Relaxed structures from a DFT study of Au on Bi's site in SrBi2Ta2O9 (Cmc21)

They can include metastable forms and reference structures, such as a clean host or a free molecule. Learned potentials proposed many of the starting structures, and made any amorphous part.

A periodic cell (AuBi15O72Sr8Ta16), relaxed in r2SCAN with forces of up to 0.28 eV/Å left:
112
Lattice="0 0 -11.1166 0 11.1055 -5.5583 12.5713 -2.7764 0" pbc="T T T"
O 10.512 8.378 -15.506
O 1.686 8.331 -15.419
O 6.219 8.526 -15.121
O 8.635 4.535 -14.093
O 3.941 7.34 -14.11
Ta 10.481 4.171 -14.01
O 0.027 6.665 -14.026
Ta 2.1 6.931 -14.002
Sr 0.009 9.729 -14.012
Bi 7.499 6.746 -13.495
Bi 4.937 9.541 -13.499
Bi 4.972 3.911 -13.442
O 10.483 2.691 -12.729
O 2.235 5.422 -12.729
O 10.446 8.255 -12.745
O 1.661 2.711 -12.638
O 10.886 5.502 -12.635
O 1.706 8.258 -12.623
O 6.274 5.395 -12.31
O 6.25 8.218 -12.348
O 6.143 2.513 -12.185
O 0.029 9.985 -11.352
O 8.621 1.005 -11.349
O 0.04 4.407 -11.305
O 8.64 6.557 -11.303
O 3.95 9.31 -11.326
Sr 12.549 -1.434 -11.221
Ta 10.443 1.362 -11.242
O 3.914 3.493 -11.239
Ta 2.035 4.114 -11.223
Sr 0.003 6.924 -11.229
Ta 10.491 6.932 -11.245
Ta 2.093 9.701 -11.236
Bi 7.406 -1.118 -10.805
Bi 5.029 7.137 -10.74
Au 4.979 1.853 -10.625
Bi 7.644 4.397 -10.638
O 1.99 -0.001 -9.954
O 10.441 2.832 -9.957
O 2.162 5.584 -9.964
O 10.481 8.387 -9.955
O 10.885 0.027 -9.858
O 10.962 5.596 -9.884
O 1.706 8.353 -9.857
O 1.626 2.795 -9.849
O 6.168 0.381 -9.74
O 6.283 8.475 -9.567
O 6.304 5.726 -9.541
O 6.637 3.108 -9.177
O 3.947 1.653 -8.891
O 8.588 -1.024 -8.573
O 8.737 4.741 -8.604
O 0.014 6.646 -8.555
Ta 10.404 -1.374 -8.471
O 0.043 1.151 -8.459
Ta 2.082 1.367 -8.494
Ta 10.532 4.183 -8.46
Ta 2.111 6.928 -8.456
O 3.957 7.282 -8.547
Sr 12.569 1.356 -8.408
Sr 0.016 9.728 -8.443
Bi 7.452 1.331 -8.016
Bi 5.154 4.101 -7.957
Bi 7.579 6.847 -7.954
Bi 4.984 9.531 -7.999
O 2.217 -0.099 -7.204
O 10.42 2.709 -7.18
O 2.117 5.456 -7.179
O 10.42 8.246 -7.183
O 10.83 -0.054 -7.081
O 1.847 2.69 -7.078
O 10.929 5.485 -7.066
O 1.681 8.243 -7.082
O 6.214 -0.085 -6.846
O 6.34 5.471 -6.782
O 6.258 8.22 -6.774
O 6.272 2.68 -6.653
O 0.008 4.358 -5.791
O 8.646 6.517 -5.777
O 12.558 7.155 -5.788
O 3.924 9.288 -5.788
O 8.611 1.013 -5.695
Sr 0 1.4 -5.685
Ta 10.449 1.367 -5.681
O 3.985 3.841 -5.664
Ta 2.135 4.139 -5.668
Ta 10.493 6.913 -5.683
Ta 2.088 9.678 -5.686
Sr 0.015 6.89 -5.649
Bi 7.508 -1.151 -5.252
Bi 4.98 1.614 -5.157
Bi 4.995 7.16 -5.18
Bi 7.531 4.36 -5.128
O 2.11 0.058 -4.402
O 10.508 2.834 -4.39
O 2.085 5.602 -4.385
O 10.895 0.032 -4.305
O 1.687 2.798 -4.306
O 10.898 5.571 -4.292
O 6.25 0.14 -4.053
O 6.267 5.696 -3.99
O 6.267 2.892 -3.876
O 8.632 -0.966 -3.051
O 12.563 -1.646 -2.961
O 3.919 1.781 -3.001
Ta 10.464 -1.373 -2.91
Ta 2.078 1.385 -2.889
Sr 12.563 1.378 -2.905
Bi 7.471 1.196 -2.427
O 2.103 -0.109 -1.638
O 10.881 -0.055 -1.512
O 6.292 -0.212 -1.364

A periodic cell (AuBi15O72Sr8Ta16, charge +2), relaxed in r2SCAN with forces of up to 0.58 eV/Å left:
112
Lattice="0 0 -11.1166 0 11.1055 -5.5583 12.5713 -2.7764 0" pbc="T T T"
O 10.473 8.442 -15.522
O 1.703 8.386 -15.418
O 6.334 8.346 -15.062
O 12.528 3.966 -14.141
O 8.612 4.525 -14.122
O 3.945 7.274 -14.083
Ta 10.485 4.178 -14.004
Sr 12.56 6.94 -14.019
Ta 2.08 6.979 -14.014
Bi 7.536 6.795 -13.603
Bi 4.967 4.008 -13.484
Bi 5.001 9.52 -13.504
O 10.477 2.677 -12.76
O 10.454 8.233 -12.762
O 1.941 5.538 -12.732
O 1.763 2.752 -12.624
O 10.858 5.488 -12.613
O 1.683 8.322 -12.642
O 6.145 2.592 -12.369
O 6.328 5.472 -12.356
O 6.299 8.202 -12.314
O 3.965 4.169 -11.496
O 8.634 0.977 -11.302
O 12.566 7.216 -11.333
O 3.959 9.3 -11.295
Sr 0.023 1.418 -11.23
Ta 10.459 1.382 -11.218
Ta 2.135 4.191 -11.234
O 0.006 4.358 -11.242
O 8.649 6.454 -11.228
Sr 0.023 6.905 -11.218
Ta 10.55 6.948 -11.224
Ta 2.128 9.708 -11.227
Au 5.643 1.231 -10.924
Bi 7.688 4.558 -10.799
Bi 5.033 7.046 -10.779
Bi 7.593 -1.349 -10.748
O 2.1 0.062 -9.952
O 10.462 2.893 -9.99
O 10.451 8.429 -9.979
O 2.099 5.652 -9.935
O 1.686 8.388 -9.851
O 10.872 0.046 -9.818
O 1.862 2.831 -9.832
O 10.941 5.623 -9.845
O 6.18 -0.127 -9.554
O 4.787 2.388 -9.536
O 6.258 5.548 -9.541
O 6.288 8.359 -9.535
O 8.646 4.621 -8.608
O 8.599 -1.009 -8.491
O 0.075 1.16 -8.514
Ta 2.042 1.383 -8.474
O 4.116 1.572 -8.476
Sr 0.033 4.184 -8.465
Ta 10.498 4.193 -8.46
O 0.002 6.7 -8.492
O 3.953 7.378 -8.491
Ta 10.441 -1.356 -8.446
Ta 2.085 6.976 -8.444
Sr 0.013 9.761 -8.415
Bi 4.963 9.442 -7.963
Bi 7.575 6.778 -7.929
Bi 7.574 1.142 -7.847
Bi 4.959 4.142 -7.765
O 2.22 -0.046 -7.176
O 10.437 2.688 -7.227
O 2.149 5.489 -7.178
O 10.453 8.259 -7.211
O 10.911 -0.068 -7.07
O 1.774 2.737 -7.073
O 10.857 5.51 -7.059
O 1.673 8.3 -7.071
O 6.318 2.743 -6.854
O 6.27 -0.135 -6.738
O 6.256 5.539 -6.725
O 6.333 8.296 -6.727
O 8.627 0.998 -5.884
O 12.566 1.649 -5.784
O 8.613 6.63 -5.795
O 3.944 9.287 -5.809
Ta 10.505 1.396 -5.693
O 3.976 3.864 -5.735
Ta 2.083 4.173 -5.663
Sr 12.562 4.19 -5.654
Ta 10.486 6.955 -5.678
O 12.56 7.203 -5.746
Ta 2.114 9.72 -5.681
Sr 0.021 1.404 -5.635
Bi 5.055 1.563 -5.158
Bi 5.024 7.085 -5.158
Bi 7.518 -1.29 -5.141
Bi 7.606 4.332 -5.126
O 2.097 0.077 -4.401
O 10.421 2.861 -4.437
O 2.082 5.632 -4.389
O 10.856 0.077 -4.298
O 1.684 2.845 -4.298
O 10.822 5.627 -4.29
O 6.292 0.084 -3.962
O 6.385 2.83 -4.016
O 6.307 5.653 -3.993
O 3.946 1.803 -3.098
O 8.614 -0.972 -2.978
O 0.003 1.185 -2.964
Ta 10.475 -1.346 -2.887
Ta 2.11 1.417 -2.895
Sr 0.004 4.191 -2.844
Bi 7.586 1.241 -2.496
O 2.119 -0.065 -1.631
O 10.876 -0.049 -1.5
O 6.35 -0.056 -1.16

A periodic cell (AuBi15O72Sr8Ta16, charge +4), relaxed in r2SCAN with forces of up to 0.51 eV/Å left:
112
Lattice="0 0 -11.1166 0 11.1055 -5.5583 12.5713 -2.7764 0" pbc="T T T"
O 10.48 8.43 -15.505
O 1.696 8.405 -15.431
O 6.312 8.235 -15.066
O 12.523 3.995 -14.171
O 8.606 4.55 -14.131
O 3.921 7.302 -14.085
Ta 10.48 4.197 -14.012
Ta 2.036 7.002 -14.017
Sr 12.558 6.972 -14.031
Bi 7.504 6.762 -13.558
Bi 5.188 3.877 -13.495
Bi 4.953 9.452 -13.465
O 10.521 2.711 -12.744
O 1.875 5.569 -12.743
O 10.488 8.264 -12.745
O 1.675 8.354 -12.653
O 1.684 2.762 -12.636
O 10.874 5.522 -12.63
O 6.247 2.541 -12.303
O 6.326 5.381 -12.35
O 6.296 8.17 -12.285
O 3.941 4.142 -11.804
O 8.649 0.993 -11.383
Ta 2.077 4.208 -11.273
O 8.642 6.46 -11.263
O 3.961 9.274 -11.324
O 0.021 10.019 -11.296
Sr 0.007 1.413 -11.216
Ta 10.457 1.386 -11.228
O 0.052 4.376 -11.2
Sr 0.019 6.935 -11.231
Ta 10.551 6.958 -11.231
Ta 2.125 9.736 -11.227
Au 5.683 1.181 -10.914
Bi 7.536 -1.477 -10.738
Bi 7.735 4.552 -10.719
Bi 4.979 7.047 -10.698
O 2.119 0.078 -9.968
O 10.444 2.884 -9.983
O 2.216 5.66 -9.978
O 10.449 8.423 -9.958
O 1.922 2.857 -9.866
O 10.926 5.621 -9.862
O 1.713 8.409 -9.857
O 10.851 0.048 -9.836
O 6.134 -0.205 -9.567
O 4.868 2.402 -9.566
O 6.267 5.559 -9.52
O 6.27 8.37 -9.511
O 8.649 4.622 -8.586
Ta 10.417 -1.343 -8.451
O 8.576 -1.025 -8.452
O 0.102 1.203 -8.539
Ta 2.057 1.401 -8.487
O 4.138 1.65 -8.523
Sr 0.031 4.171 -8.461
Ta 10.51 4.194 -8.463
O 0.024 6.697 -8.544
Ta 2.082 6.979 -8.453
O 3.968 7.384 -8.505
Sr 0.012 9.752 -8.426
Bi 7.548 6.78 -7.902
Bi 4.942 9.452 -7.948
Bi 7.545 1.102 -7.836
Bi 4.946 4.123 -7.708
O 2.248 -0.029 -7.188
O 10.462 2.716 -7.211
O 2.151 5.494 -7.195
O 10.467 8.284 -7.189
O 10.903 -0.044 -7.09
O 1.794 2.753 -7.089
O 10.868 5.528 -7.077
O 1.684 8.306 -7.09
O 6.303 2.712 -6.764
O 6.221 -0.141 -6.71
O 6.248 5.533 -6.672
O 6.298 8.281 -6.706
O 8.617 1.007 -5.903
O 12.562 1.654 -5.783
O 8.602 6.611 -5.753
O 3.938 9.234 -5.79
O 0.006 9.989 -5.761
Sr 0.013 1.426 -5.671
Ta 10.495 1.402 -5.697
O 3.969 3.863 -5.716
Ta 2.07 4.184 -5.663
Sr 12.562 4.198 -5.667
Ta 10.484 6.954 -5.678
Ta 2.104 9.738 -5.688
Bi 7.48 -1.314 -5.159
Bi 5.042 1.528 -5.171
Bi 7.579 4.348 -5.125
Bi 4.891 7.091 -5.141
O 2.222 0.127 -4.406
O 10.407 2.851 -4.419
O 2.093 5.654 -4.403
O 10.847 0.066 -4.31
O 1.651 2.855 -4.316
O 10.83 5.628 -4.305
O 6.288 0.086 -3.958
O 6.352 2.842 -3.957
O 6.109 5.487 -3.875
O 0.041 1.167 -2.984
O 3.934 2.098 -3.049
Ta 10.489 -1.348 -2.893
O 8.619 -0.978 -2.933
Sr 12.55 1.448 -2.89
Ta 2.072 1.455 -2.895
Bi 7.704 1.107 -2.46
O 2.185 -0.038 -1.651
O 10.916 -0.022 -1.525
O 6.376 -0.107 -1.151

A periodic cell (AuBi15O72Sr8Ta16, charge +4, atomic moments summing to 1.7 μB), relaxed in r2SCAN with forces of up to 0.21 eV/Å left:
112
Lattice="0 0 -11.1166 0 11.1055 -5.5583 12.5713 -2.7764 0" pbc="T T T"
O 10.474 8.429 -15.487
O 1.709 8.404 -15.411
O 6.34 8.277 -15.056
O 12.529 3.99 -14.137
O 8.609 4.512 -14.146
O 3.941 7.281 -14.083
Ta 10.488 4.18 -13.999
Sr 12.535 6.922 -14.02
Ta 2.064 6.993 -14.003
Bi 7.515 6.782 -13.579
Bi 5.069 3.928 -13.487
Bi 4.974 9.473 -13.478
O 10.513 2.705 -12.729
O 1.937 5.548 -12.731
O 10.448 8.263 -12.737
O 1.718 2.752 -12.624
O 10.848 5.512 -12.623
O 1.681 8.339 -12.64
O 6.239 2.556 -12.374
O 6.323 5.435 -12.337
O 6.302 8.189 -12.29
O 3.956 4.081 -11.61
O 8.638 1.019 -11.364
O 3.966 9.294 -11.311
O 0.005 10.011 -11.324
Sr 12.561 -1.368 -11.246
Ta 10.444 1.382 -11.215
Ta 2.079 4.199 -11.239
O 0.046 4.368 -11.211
O 8.648 6.475 -11.215
Sr 0.016 6.927 -11.221
Ta 10.55 6.959 -11.221
Ta 2.135 9.724 -11.223
Au 5.729 1.183 -10.988
Bi 7.552 -1.468 -10.772
Bi 7.719 4.569 -10.759
Bi 5.011 7.03 -10.745
O 2.135 0.089 -9.961
O 10.466 2.875 -9.962
O 10.943 5.617 -9.853
O 2.179 5.656 -9.948
O 1.709 8.405 -9.851
O 10.452 8.421 -9.948
O 10.855 0.031 -9.825
O 1.886 2.839 -9.828
O 6.147 -0.192 -9.631
O 4.788 2.313 -9.635
O 6.277 5.566 -9.522
O 6.275 8.363 -9.53
O 4.212 1.574 -8.689
O 8.651 4.63 -8.585
O 8.542 -1.035 -8.459
O 0.078 1.155 -8.493
Ta 1.944 1.375 -8.466
Sr 0.009 4.2 -8.459
Ta 10.504 4.205 -8.458
O 0.029 6.71 -8.519
O 3.969 7.376 -8.481
Ta 10.367 -1.349 -8.44
Ta 2.077 6.981 -8.442
Sr 0.017 9.76 -8.418
Bi 4.931 9.411 -7.963
Bi 7.574 6.793 -7.924
Bi 7.555 1.139 -7.815
Bi 4.93 4.239 -7.683
O 2.266 -0.043 -7.194
O 10.47 2.722 -7.203
O 2.148 5.494 -7.186
O 10.459 8.291 -7.177
O 10.895 -0.054 -7.089
O 1.827 2.737 -7.079
O 10.875 5.534 -7.068
O 1.682 8.308 -7.071
O 6.241 2.715 -6.881
O 6.223 -0.13 -6.744
O 6.249 5.567 -6.693
O 6.316 8.29 -6.714
O 8.612 1.04 -5.899
O 0.001 4.41 -5.796
O 8.61 6.621 -5.774
O 3.946 9.268 -5.798
Ta 10.499 1.402 -5.697
O 3.982 3.932 -5.708
Sr 12.565 4.195 -5.654
Ta 10.49 6.952 -5.67
Ta 2.116 9.728 -5.677
O 0.001 9.989 -5.731
Sr 12.568 -1.356 -5.625
Ta 2.067 4.191 -5.649
Bi 7.476 -1.31 -5.168
Bi 5.035 1.539 -5.135
Bi 7.61 4.351 -5.098
Bi 4.96 7.074 -5.127
O 2.158 0.111 -4.409
O 10.438 2.839 -4.412
O 2.07 5.653 -4.391
O 10.844 0.069 -4.309
O 1.679 2.855 -4.304
O 10.823 5.614 -4.3
O 6.295 0.101 -3.983
O 6.357 2.85 -4.001
O 6.237 5.59 -3.939
O 3.941 1.934 -3.058
O 8.611 -0.971 -2.958
O 0.02 1.184 -2.969
Ta 10.474 -1.343 -2.887
Ta 2.083 1.43 -2.884
Sr 12.558 1.433 -2.863
Bi 7.681 1.172 -2.52
O 2.148 -0.058 -1.642
O 10.893 -0.021 -1.514
O 6.413 -0.091 -1.206

A periodic cell (AuBi15O72Sr8Ta16, charge -2), relaxed in r2SCAN with forces of up to 0.12 eV/Å left:
112
Lattice="0 0 -11.1166 0 11.1055 -5.5583 12.5713 -2.7764 0" pbc="T T T"
O 10.472 8.4 -15.519
O 1.686 8.375 -15.388
O 6.271 8.401 -15.134
O 12.562 3.912 -14.073
O 8.628 4.565 -14.091
O 3.94 7.292 -14.118
Ta 10.466 4.184 -14.005
Ta 2.102 6.949 -14.007
Sr 0.009 9.747 -13.976
Bi 5.054 9.613 -13.604
Bi 5.027 3.972 -13.52
Bi 7.52 6.779 -13.54
O 10.456 2.688 -12.735
O 2.085 5.464 -12.73
O 10.48 8.236 -12.742
O 1.675 2.718 -12.602
O 10.885 5.49 -12.606
O 1.703 8.262 -12.605
O 6.406 2.809 -12.395
O 6.292 8.278 -12.365
O 6.232 5.525 -12.327
O 3.958 3.78 -11.381
O 8.609 1.011 -11.3
O 12.56 1.612 -11.263
O 8.626 6.593 -11.349
O 12.567 7.173 -11.285
O 3.942 9.366 -11.299
Sr 0.002 1.387 -11.173
Ta 10.458 1.379 -11.219
Ta 2.131 4.138 -11.224
Sr 0.008 6.918 -11.198
Ta 10.47 6.923 -11.225
Ta 2.102 9.705 -11.222
Bi 7.489 -1.168 -10.767
Au 4.952 1.525 -10.829
Bi 7.495 4.288 -10.781
Bi 5.043 7.144 -10.792
O 10.425 2.859 -9.951
O 2.125 5.618 -9.955
O 10.479 8.399 -9.958
O 2.123 0.055 -9.913
O 10.851 0.053 -9.827
O 1.755 2.822 -9.808
O 10.882 5.598 -9.837
O 1.689 8.367 -9.833
O 6.259 5.669 -9.593
O 6.293 8.444 -9.571
O 6.204 0.038 -9.52
O 6.49 2.945 -9.366
O 12.56 -1.614 -8.52
O 8.618 -1.06 -8.546
O 12.568 3.897 -8.526
O 8.66 4.63 -8.49
O 3.943 7.312 -8.54
Ta 10.46 -1.38 -8.443
Ta 2.149 1.408 -8.425
Sr 12.57 1.378 -8.418
Ta 10.476 4.184 -8.437
Ta 2.107 6.951 -8.44
Sr 0.009 9.731 -8.421
O 3.95 1.767 -8.218
Bi 7.457 1.261 -8.086
Bi 5.051 3.926 -8.051
Bi 7.531 6.746 -7.996
Bi 5.037 9.559 -7.986
O 2.059 -0.094 -7.163
O 10.432 2.688 -7.178
O 2.098 5.464 -7.174
O 10.463 8.235 -7.188
O 1.688 8.266 -7.051
O 10.847 -0.06 -7.043
O 1.638 2.724 -7.035
O 10.923 5.493 -7.044
O 6.235 -0.058 -6.78
O 6.273 5.435 -6.798
O 6.275 8.214 -6.785
O 6.307 2.682 -6.735
O 8.638 6.552 -5.79
O 3.935 9.273 -5.764
O 8.615 1.001 -5.691
Ta 10.449 1.376 -5.662
O 12.55 1.643 -5.726
O 3.929 3.773 -5.741
Ta 2.094 4.138 -5.669
Ta 10.475 6.928 -5.673
Ta 2.112 9.716 -5.656
O 0.014 9.974 -5.733
Sr 12.563 -1.409 -5.646
Sr 0.01 6.924 -5.633
Bi 7.533 -1.165 -5.215
Bi 5.013 1.56 -5.248
Bi 7.513 4.313 -5.22
Bi 5.016 7.095 -5.224
O 2.098 0.069 -4.378
O 10.443 2.86 -4.392
O 2.091 5.622 -4.393
O 10.89 0.049 -4.269
O 1.674 2.821 -4.267
O 10.882 5.606 -4.275
O 6.245 0.099 -4.01
O 6.291 2.847 -4.024
O 6.277 5.638 -4.016
O 8.631 -1.04 -3.034
O 3.936 1.788 -3
Ta 10.468 -1.376 -2.892
O 0.001 1.139 -2.943
Ta 2.104 1.403 -2.877
Sr 12.566 1.397 -2.858
Bi 7.501 1.263 -2.417
O 2.12 -0.09 -1.613
O 10.855 -0.063 -1.487
O 6.303 -0.133 -1.281

A periodic cell (AuBi15O72Sr8Ta16, charge -1, atomic moments summing to 1 μB), relaxed in r2SCAN with forces of up to 0.15 eV/Å left:
112
Lattice="0 0 -11.1166 0 11.1055 -5.5583 12.5713 -2.7764 0" pbc="T T T"
O 10.503 8.38 -15.511
O 1.67 8.347 -15.417
O 6.253 8.46 -15.119
O 8.628 4.536 -14.105
O 3.934 7.328 -14.127
Ta 10.473 4.175 -14.011
O 0.006 6.678 -14.046
Ta 2.096 6.944 -14.01
Sr 0.007 9.74 -14.003
Bi 4.999 9.59 -13.552
Bi 4.982 3.925 -13.454
Bi 7.495 6.768 -13.529
O 10.46 2.692 -12.734
O 2.153 5.45 -12.735
O 10.456 8.244 -12.741
O 1.658 2.717 -12.631
O 10.881 5.499 -12.629
O 1.699 8.266 -12.625
O 6.265 8.239 -12.362
O 6.211 2.599 -12.266
O 6.262 5.448 -12.322
O 8.615 1.005 -11.323
O 3.919 3.654 -11.317
O 0.004 4.403 -11.3
O 8.638 6.566 -11.299
O 3.947 9.326 -11.334
O 0.024 9.977 -11.338
Sr 12.553 -1.418 -11.21
Ta 10.451 1.369 -11.236
Ta 2.067 4.128 -11.23
Sr 0.008 6.921 -11.227
Ta 10.485 6.926 -11.237
Ta 2.101 9.706 -11.238
Bi 7.463 -1.142 -10.771
Bi 5.036 7.143 -10.773
Bi 7.613 4.376 -10.688
Au 4.972 1.785 -10.636
O 10.434 2.84 -9.955
O 2.125 5.599 -9.963
O 10.495 8.386 -9.955
O 2.013 0.019 -9.943
O 10.869 0.034 -9.85
O 10.955 5.593 -9.875
O 1.699 8.358 -9.855
O 1.662 2.804 -9.848
O 6.213 0.197 -9.604
O 6.286 5.698 -9.564
O 6.281 8.461 -9.569
O 6.639 3.054 -9.23
O 3.963 1.683 -8.699
O 8.605 -1.055 -8.556
O 8.72 4.724 -8.604
O 3.95 7.287 -8.553
Ta 10.436 -1.384 -8.459
O 0.008 1.161 -8.472
Ta 2.115 1.384 -8.483
Ta 10.516 4.183 -8.458
O 0.002 6.653 -8.539
Ta 2.112 6.937 -8.457
Sr -0.001 4.136 -8.413
Sr 0.015 9.73 -8.441
Bi 7.471 1.284 -8.04
Bi 5.142 4.034 -8.006
Bi 7.563 6.818 -7.971
Bi 5.017 9.551 -7.984
O 2.164 -0.09 -7.192
O 10.407 2.705 -7.178
O 2.11 5.463 -7.179
O 10.439 8.246 -7.185
O 10.825 -0.052 -7.068
O 1.781 2.703 -7.071
O 10.923 5.487 -7.062
O 1.684 8.255 -7.077
O 6.228 -0.079 -6.8
O 6.326 5.442 -6.803
O 6.257 8.207 -6.778
O 6.282 2.664 -6.69
O 12.568 1.6 -5.781
O 8.642 6.531 -5.793
O 12.564 7.17 -5.782
O 3.926 9.282 -5.764
O 8.613 1.003 -5.664
Sr 0.002 1.392 -5.681
Ta 10.447 1.369 -5.674
O 3.967 3.817 -5.693
Ta 2.127 4.14 -5.673
Ta 10.486 6.917 -5.685
Ta 2.094 9.69 -5.681
Sr 0.009 6.899 -5.65
Bi 7.524 -1.157 -5.219
Bi 5.002 1.591 -5.186
Bi 7.526 4.331 -5.158
Bi 5.007 7.132 -5.192
O 2.112 0.061 -4.395
O 10.496 2.843 -4.393
O 2.08 5.611 -4.393
O 10.901 0.035 -4.294
O 1.679 2.806 -4.299
O 10.89 5.584 -4.29
O 6.243 0.12 -4.018
O 6.28 5.678 -4.012
O 6.278 2.876 -3.94
O 8.633 -1.017 -3.056
O 0.001 1.13 -2.956
O 3.923 1.792 -3.004
Ta 10.466 -1.375 -2.907
Ta 2.086 1.394 -2.888
Sr 12.563 1.389 -2.892
Bi 7.47 1.238 -2.399
O 2.115 -0.1 -1.63
O 10.867 -0.057 -1.509
O 6.311 -0.194 -1.315

A periodic cell (AuBi15O72Sr8Ta16, charge +1, atomic moments summing to 0.9 μB), relaxed in r2SCAN with forces of up to 0.37 eV/Å left:
112
Lattice="0 0 -11.1166 0 11.1055 -5.5583 12.5713 -2.7764 0" pbc="T T T"
O 10.506 8.379 -15.501
O 1.689 8.331 -15.42
O 6.226 8.535 -15.115
O 8.635 4.541 -14.1
O 3.942 7.356 -14.108
Ta 10.483 4.17 -14.011
O 0.029 6.667 -14.024
Ta 2.101 6.934 -13.998
Sr 0.008 9.723 -14.013
Bi 7.493 6.784 -13.53
Bi 4.93 9.537 -13.492
Bi 4.978 3.916 -13.442
O 10.486 2.687 -12.732
O 2.256 5.42 -12.729
O 10.437 8.258 -12.746
O 1.69 2.711 -12.638
O 10.876 5.501 -12.632
O 1.703 8.257 -12.619
O 6.283 5.412 -12.33
O 6.249 8.22 -12.343
O 6.176 2.54 -12.161
O 8.628 0.989 -11.359
O 0.059 4.406 -11.311
O 8.628 6.557 -11.309
O 3.952 9.308 -11.321
O 0.015 9.972 -11.336
Sr 12.559 -1.44 -11.226
Ta 10.448 1.357 -11.247
O 3.952 3.512 -11.213
Ta 2.038 4.118 -11.223
Sr 12.561 4.152 -11.22
Ta 10.491 6.938 -11.247
Ta 2.096 9.698 -11.235
Bi 7.41 -1.119 -10.814
Bi 7.665 4.476 -10.733
Bi 5.025 7.129 -10.731
Au 5.048 1.908 -10.568
O 2.007 0.007 -9.959
O 10.461 2.821 -9.964
O 2.159 5.583 -9.961
O 10.472 8.391 -9.954
O 10.899 0.024 -9.863
O 1.644 2.791 -9.853
O 10.898 5.591 -9.873
O 1.703 8.352 -9.856
O 6.175 0.389 -9.72
O 6.293 8.454 -9.554
O 6.311 5.701 -9.544
O 6.492 3.042 -9.329
O 3.971 1.683 -8.861
O 8.594 -0.982 -8.567
O 8.654 4.595 -8.596
Ta 10.412 -1.366 -8.472
O 0.051 1.149 -8.46
Ta 2.079 1.366 -8.494
Ta 10.5 4.166 -8.46
O -0.001 6.66 -8.548
Ta 2.104 6.933 -8.457
O 3.956 7.275 -8.544
Sr 0.002 4.141 -8.415
Sr 0 9.716 -8.441
Bi 7.498 1.273 -7.951
Bi 7.565 6.831 -7.953
Bi 4.983 9.535 -7.997
Bi 5.053 4.124 -7.867
O 2.21 -0.103 -7.204
O 10.435 2.694 -7.184
O 2.115 5.455 -7.184
O 10.418 8.249 -7.179
O 10.848 -0.058 -7.082
O 1.849 2.691 -7.082
O 10.878 5.483 -7.075
O 1.683 8.245 -7.081
O 6.246 -0.099 -6.839
O 6.306 5.487 -6.77
O 6.273 8.23 -6.775
O 6.275 2.702 -6.708
O 0.016 4.36 -5.789
O 8.631 6.521 -5.755
O 12.552 7.145 -5.79
O 3.929 9.295 -5.794
O 8.614 1.006 -5.741
Sr 0.007 1.394 -5.683
Ta 10.462 1.363 -5.679
O 3.988 3.854 -5.709
Ta 2.116 4.144 -5.666
Sr 0.006 6.9 -5.656
Ta 10.483 6.914 -5.678
Ta 2.089 9.674 -5.686
Bi 7.521 -1.183 -5.234
Bi 4.989 7.175 -5.177
Bi 4.993 1.609 -5.145
Bi 7.545 4.382 -5.119
O 2.11 0.057 -4.405
O 10.503 2.83 -4.394
O 2.09 5.6 -4.382
O 10.893 0.032 -4.306
O 1.7 2.798 -4.309
O 10.897 5.569 -4.294
O 6.263 0.127 -4.052
O 6.259 5.704 -3.985
O 6.272 2.894 -3.882
O 12.569 -1.645 -2.962
O 8.634 -0.949 -3.03
O 3.933 1.775 -3.009
Ta 10.472 -1.375 -2.904
Ta 2.085 1.378 -2.891
Sr 0.001 4.154 -2.902
Bi 7.494 1.176 -2.423
O 2.105 -0.108 -1.637
O 10.899 -0.055 -1.514
O 6.275 -0.19 -1.347
